DFT results

| Compound | Symmetry | Case | Theory | Remark | Result | observed |
|---|---|---|---|---|---|---|
| tetragonal GaSc₂YC | P4/mmm, no. 123 | - | WC | - | density of states within about 0.2 eV of the Fermi level 0.264 states/eV per atom | - |
| cubic Cu₄CoNb | F4̄3m, no. 216 | (001) biaxial strain, ε = +3% | r2SCAN | doubtful: the average over energy may be far from the value at the Fermi level itself, and can even change the other way | density of states within about 0.2 eV of the Fermi level 0.377 states/eV per atom | - |
| orthorhombic Sc₃AsSeS | Imm2, no. 44 | (001) biaxial strain, ε = -1.5% | HSE06 | - | density of states within about 0.2 eV of the Fermi level 0.345 states/eV per atom | - |
| trigonal ZnPt₂Ge₂ | P3̄m1, no. 164 | 8 GPa | PBEsol | - | density of states within about 0.2 eV of the Fermi level 0.415 states/eV per atom; elastic constant C11 188.7 GPa; elastic constant C12 198.0 GPa; elastic constant C13 156.5 GPa; elastic constant C33 252.9 GPa; elastic constant C44 39.46 GPa | - |
| monoclinic ordered Pd₄Te₀.₅Se₀.₅ | C2, no. 5 | - | r2SCAN | - | density of states within about 0.2 eV of the Fermi level 0.655 states/eV per atom | - |
| orthorhombic Pd₂B | Pnnm, no. 58 | (001) biaxial strain, ε = +1.5% | PBEsol | - | density of states within about 0.2 eV of the Fermi level 0.270 states/eV per atom; energy relative to the unstrained cell 4.535 meV/atom; mean in-plane stress, positive in tension 3.877 GPa | - |
| FeCo2Si | P4/mmm | on the lattice of FeCo2Ga | PBEsol | - | density of states within about 0.2 eV of the Fermi level 0.744 states/eV per atom; mean Fermi velocity 2.682 10⁵ m/s; spin polarisation near the Fermi level -49.54 %; largest spin moment on one atom 2.719 μB; magnetocrystalline anisotropy (positive for an easy axis) -0.044 meV/atom; magnetocrystalline anisotropy per volume (positive for an easy axis) -0.632 MJ/m³ | unstrained FeCo2Si (L2_1 full Heusler, Fm-3m): ordered moment 2.6 μB (for Fe, 300 K, XMCD at L2) |
| rhombohedral Ni₃Te₄ | R3̄m, no. 166 | 15 GPa | r2SCAN | - | density of states within about 0.2 eV of the Fermi level 0.605 states/eV per atom | - |
| trigonal Y₂Ti₆N | P3̄m1, no. 164 | 1.5 GPa | HSE06 | - | density of states within about 0.2 eV of the Fermi level 0.613 states/eV per atom | - |
| NaSnBi | P63mc | - | HSE06 | - | density of states within about 0.2 eV of the Fermi level 0.083 states/eV per atom | - |
| rhombohedral Pb₂Se₃ | R3̄c, no. 167 | (0001) biaxial strain, ε = -0.5% | vdW-DF | - | density of states within about 0.2 eV of the Fermi level 0.888 states/eV per atom | - |
| monoclinic GeSbTe₃ | P2₁/m, no. 11 | +2.25% shear deformation between [010] and [100] | r2SCAN+rVV10 | doubtful | density of states within about 0.2 eV of the Fermi level 0.526 states/eV per atom | - |
| Co2CuAl | P4/mmm | - | r2SCAN | - | density of states within about 0.2 eV of the Fermi level 0.728 states/eV per atom; mean Fermi velocity 2.999 10⁵ m/s; spin polarisation near the Fermi level -64.49 %; largest spin moment on one atom 1.385 μB | - |
| tetragonal Ni₂VZrGe₄ | P4mm, no. 99 | keeping the ZrTiNi₂Ge₄ lattice | r2SCAN | - | density of states within about 0.2 eV of the Fermi level 0.527 states/eV per atom; spin polarisation near the Fermi level -25.77 %; largest spin moment on one atom 1.181 μB | - |
| L11 CuPt | R3̄m, no. 166 | - | AM05 | - | density of states within about 0.2 eV of the Fermi level 0.442 states/eV per atom; mean Fermi velocity 7.150 10⁵ m/s | - |
| cubic SnCrSrBaO₆ | F4̄3m, no. 216 | (001) biaxial strain, ε = +3% | MS0 | - | density of states within about 0.2 eV of the Fermi level 0.361 states/eV per atom; spin polarisation near the Fermi level 99.98 %; largest spin moment on one atom 2.081 μB | - |